compound	symmetry	measured	functional	isotropic shear modulus [GPa]	isotropic Young's modulus [GPa]	isotropic Poisson's ratio	elastic constant C11 [GPa]	elastic constant C12 [GPa]	elastic constant C13 [GPa]
zinc blende indium antimonide	F-43m, cubic	shear modulus = 22.1 GPa (isotropic average of measured elastic constants), Young's modulus = 61.9 GPa (zincblende, isotropic polycrystal average), Poisson's ratio = 0.298 (isotropic average of measured elastic constants), C11 = 67.2 GPa (zincblende, 298 K), C12 = 36.7 GPa (single crystal, 298 K, adiabatic)	r2SCAN+rVV10	22.5	57.9	0.289	65.4	35.9	35.9
delta-aluminium oxyhydroxide	Pmn2_1, orthorhombic	shear modulus = 145.2 GPa (single crystal, Brillouin scattering)	AM05	147	343	0.165	410	71.2	90.9
hexagonal chromium monohydride	-	-	optB88-vdW	151	377	0.247	424	171	147
B2 TiCo	Pm-3m	shear modulus = 54 GPa, Young's modulus = 143 GPa, C11 = 203 GPa (rectangular parallelepiped resonance), C12 = 129 GPa (rectangular parallelepiped resonance)	r2SCAN	91.3	230	0.261	281	100	100
skutterudite cobalt triphosphide	-	-	r2SCAN0	143	330	0.156	363	58.3	58.3
euclase (BeAlSiO5H)	-	-	vdW-DF-cx	92.2	228	0.237	274	81.1	96.7
RbH2PO4	I-42d	C11 = 67 GPa (tetragonal, single crystal, 283 K), C12 = -6.4 GPa (tetragonal, single crystal, 298 K), C13 = 14.92 GPa (tetragonal, single crystal, 293 K)	LDA	18.0	46.5	0.291	106	-15.5	20.3
Lu2O3 (lutetia)	Ia-3, cubic	shear modulus = 69.31 GPa (Mn2O3 type, polycrystal, 293 K, 96% dense, resonance), Young's modulus = 200 GPa (ceramic), Poisson's ratio = 0.3 (ceramic)	B3LYP	74.4	192	0.291	239	110	110
KTaO3 (KTO)	Pm-3m, cubic	shear modulus = 124 GPa, Young's modulus = 316 GPa, Poisson's ratio = 0.27, C11 = 393.6 GPa, C12 = 103 GPa (cubic, single crystal, 298 K)	rev-vdW-DF2	127	315	0.235	441	76.3	76.3
Y3Fe5O12 (YIG)	Ia-3d, cubic	shear modulus = 77.4 GPa (garnet, 298 K, Hill average of single-crystal stiffnesses), Young's modulus = 201.7 GPa (garnet, 296 K, Hill average of single-crystal stiffnesses), Poisson's ratio = 0.295 (garnet, 298 K, Hill average of single-crystal stiffnesses), C11 = 269 GPa (garnet, single crystal, 298 K), C12 = 110.6 GPa (garnet, 298 K)	r2SCAN+D4	76.0	198	0.303	271	116	116
gamma-CuBr	F-43m	C11 = 43.5 GPa, C12 = 34.9 GPa	OFR2	11.2	31.5	0.408	65.2	52.8	52.8
gamma′-trinickel aluminide	Pm-3m, cubic	shear modulus = 77.8 GPa (L1_2), Young's modulus = 203.1 GPa (L1_2), Poisson's ratio = 0.305 (cubic L12, ceramic, 300 K), C11 = 230 GPa (L1_2, extrapolated to 0 K), C12 = 148 GPa (quoted from Yoo)	B3LYP	81.5	210	0.291	230	137	137
CsCl-type nitinol	-	Young's modulus = 83 GPa (austenite, approximate), Poisson's ratio = 0.33 (austenite), C11 = 180 GPa (B2), C12 = 150 GPa (B2); TiNi (phase not stated): shear modulus = 27 GPa (parent (austenite) phase)	r2SCAN+D4	34.8	97.9	0.407	205	162	162
Rb2CuCl4 (rubidium tetrachlorocuprate)	Cmce, orthorhombic	-	r2SCAN0	9.09	23.5	0.293	43.8	11.8	11.8
SmAlO3 (samarium aluminate)	Pnma, orthorhombic	shear modulus = 123 GPa (perovskite, isotropic aggregate)	r2SCAN+rVV10	127	315	0.242	328	107	118
zircon gadolinium vanadate	-	-	r2SCAN+D3	48.8	131	0.342	250	47.4	87.0
Bi2PbS4	Pnma, orthorhombic	-	PBEsol	26.9	68.8	0.278	72.8	35.3	27.0
chalcopyrite copper gallium sulfide	I-42d, tetragonal	-	r2SCAN+D4	39.5	103	0.307	121	71.9	73.5
spessartine garnet Al2Mn3Si3O12	-	shear modulus = 93.35 GPa (garnet, single crystal, 298 K, Hill average of single-crystal constants, resonance), Poisson's ratio = 0.274 (garnet, 298 K, Hill average from single-crystal constants, resonance), C11 = 309.5 GPa (spessartite, garnet, single crystal, 298 K, 95 mol% spessartite), C12 = 113.5 GPa (spessartite, garnet, single crystal, 298 K, 95 mol% spessartite)	r2SCAN+rVV10	95.2	243	0.278	315	117	117
Bi2Ge3O9	P6_3/m, hexagonal	-	revPBE+D3	30.6	75.7	0.238	101	18.3	30.5
tetragonal titanium beryllide	-	shear modulus = 127 GPa (ceramic, ultrasonic velocity), Young's modulus = 282 GPa (D2b), Poisson's ratio = 0.099 (D2b)	rev-vdW-DF2	135	299	0.109	354	0.8	34.0
C49 zirconium disilicide	-	Young's modulus = 234.8 GPa (orthorhombic), Poisson's ratio = 0.22	optB86b-vdW	97.3	233	0.198	239	78.3	88.9
orthorhombic BeSiN2	Pna21	-	rVV10	175	414	0.181	486	112	69.3
rock salt potassium chloride	-	shear modulus = 9.9 GPa (single crystal, geometric mean [C44(C11-C12)/2]^1/2 from single-crystal stiffnesses), Young's modulus = 24.1 GPa, Poisson's ratio = 0.27 (sylvite), C11 = 40 GPa (NaCl type, single crystal), C12 = 6.6 GPa (300 K)	r2SCAN+D4	10.7	27.2	0.272	48.4	5.7	5.7